compound; symmetry; method; remark; result; experiment
Hg5Cd5Te2S8; P2_1; HSE; -; theoretical min. direct gap 1.08 eV; -
Ba4Ta2S9; P321; r²SCAN; -; theoretical min. direct gap 1.70 eV; -
CsTlBr4; P2_1/c; HSE; -; theoretical min. direct gap 2.84 eV; -
AuTaWO6; C222_1; r²SCAN; -; theoretical min. direct gap 1.29 eV; -
chalcopyrite AgInSe2; I-42d; HSE06+D3; -; "theoretical min. direct gap 1.00 eV; theoretical band gap in the presence of spin-orbit coupling 0.94 eV; volumetric mass density 5.87 g/cc; formation energy with respect to competing phases -18 meV/atom"; band gap = 1.24 eV (chalcopyrite, 300 K), band gap = 1.24 eV (chalcopyrite, direct), density = 5.81 g/cm³ (chalcopyrite, X-ray)
Si2ON2; Cmc2_1; HSE; -; theoretical min. direct gap 6.61 eV; -
LiBO2; I-42d; HSE; -; theoretical min. direct gap 9.29 eV; LiBO2 (P21/c): optical gap = 7.56 eV (vacuum-UV transmission cutoff)
GaAl3N4; Cm; HSE; -; "theoretical min. direct gap 4.89 eV; theoretical band gap in the presence of spin-orbit coupling 4.89 eV"; Al0.75Ga0.25N (alloy, wurtzite, P63mc): band gap = 5.25 eV (film, 300 K, deep-UV photoluminescence)
Ti2TaO6; C2/m; r2SCAN+U; -; theoretical min. direct gap 0.82 eV; -
MgAu2SnO4; C2/c; HSE; -; "theoretical min. direct gap 1.39 eV; theoretical band gap in the presence of spin-orbit coupling 1.30 eV; volumetric mass density 9.31 g/cc; formation energy with respect to competing phases 28 meV/atom"; -
VMo2S4; C2/m; HSE; -; theoretical min. direct gap 0.83 eV; -
LiLuO2; I4_1/amd; HSE; -; theoretical min. direct gap 5.90 eV; -
Na2USiO6; P2_1/m; HSE; -; theoretical min. direct gap 3.99 eV; -
MgCd3Te4; Amm2; HSE; -; "theoretical min. direct gap 1.91 eV; theoretical band gap in the presence of spin-orbit coupling 1.63 eV"; -
CuMgF6; P-1; HSE; -; theoretical min. direct gap 1.90 eV; -
Cs2MgGeS4; P4_2/nnm; HSE06+D3; -; "theoretical min. direct gap 2.77 eV; theoretical band gap in the presence of spin-orbit coupling 2.60 eV; volumetric mass density 3.92 g/cc; formation energy with respect to competing phases 92 meV/atom"; -
Ca2BeGeSiO7; P2_1; HSE; -; theoretical min. direct gap 6.42 eV; -
monoclinic Pr2SiO4Te; -; HSE; 4f levels left out; "theoretical min. direct gap 2.52 eV; theoretical band gap in the presence of spin-orbit coupling 2.39 eV"; -
CaGa2SiO6; P-1; HSE; -; "theoretical min. direct gap 5.52 eV; theoretical band gap in the presence of spin-orbit coupling 5.39 eV"; -
BiOS; I4/mmm; HSE; -; theoretical min. direct gap 1.77 eV; -
Be4BPS4; R3m; HSE; -; theoretical min. direct gap 4.37 eV; -
Cs4Bi2O5; Cmcm; HSE; -; theoretical min. direct gap 3.53 eV; -
alamosite (PbSiO3); -; HSE; -; "theoretical min. direct gap 4.35 eV; theoretical band gap in the presence of spin-orbit coupling 4.10 eV; volumetric mass density 6.14 g/cc; formation energy with respect to competing phases -14 meV/atom"; density = 6.49 g/cm³ (monoclinic, 293 K)
NaAg2SbO4; P4122; HSE; -; theoretical min. direct gap 2.18 eV; -
Be9C3N2; Pnnm; r2SCANh; -; "theoretical min. direct gap 2.53 eV; volumetric mass density 2.55 g/cc; formation energy with respect to competing phases 46 meV/atom"; -
BaSr4Zn2HfN6; P4/nmm; GGA-PBEsol; -; theoretical min. direct gap 0.78 eV; -
tetragonal Cu2S; -; HSE; -; theoretical min. direct gap 1.88 eV; Cu2S (γ): smallest direct gap = 1.7 eV (film, 300 K, transmission and reflection)
Zn3V2O8; P2_1/c; r²SCAN; -; theoretical min. direct gap 3.45 eV; Zn3V2O8 (Cmce): band gap = 2.96 eV (powder, UV-vis absorption edge with integrating sphere)
Sm2MgZrO6; P2_1/c; HSE; 4f levels left out; theoretical min. direct gap 6.17 eV; -
HfO2; R-3; HSE; -; theoretical min. direct gap 6.17 eV; HfO2 (phase not stated): smallest direct gap = 5.9 eV
pyrochlore Y2Ge2O7; Fd-3m; HSE; -; "theoretical min. direct gap 5.39 eV; theoretical band gap in the presence of spin-orbit coupling 5.28 eV; volumetric mass density 5.97 g/cc; formation energy with respect to competing phases 11 meV/atom"; -
GaAl2Te3; C2/m; HSE; -; theoretical min. direct gap 2.04 eV; -